At the DFT-PBEsol level, wolframite-type iron tungstate (under uniaxial strain of -2% in the [001] direction) shows a density of electronic states g(E) within roughly 0.4 eV on either side of the Fermi level of 0.454 states/eV per atom, a degree of spin polarisation around EF of -99.50 %, a largest atomic spin magnetic moment of 3.535 Bohr magnetons, an E_strained − E_unstrained of 3.025 meV/atom and a uniaxial stress (tension positive) of -4.359 GPa. Measurements on unstrained FeWO4 (P2/c) find an ordered moment of 4.75 μB (for Fe, 30 K, neutron powder diffraction).

At the SevenNet-0 (machine-learned potential) level, FeNi₄Co₃ (P2/m, monoclinic) shows a G_VRH of 58.21 GPa, a modulus of elasticity (Hill average) of 156.8 GPa, a Poisson's ratio from the Hill-averaged bulk and shear moduli of 0.347, a polycrystalline longitudinal sound velocity of 5.284 km/s, a transverse sound velocity vt of the polycrystalline aggregate of 2.558 km/s and an elastic-constant Debye temperature TD of 385.9 K.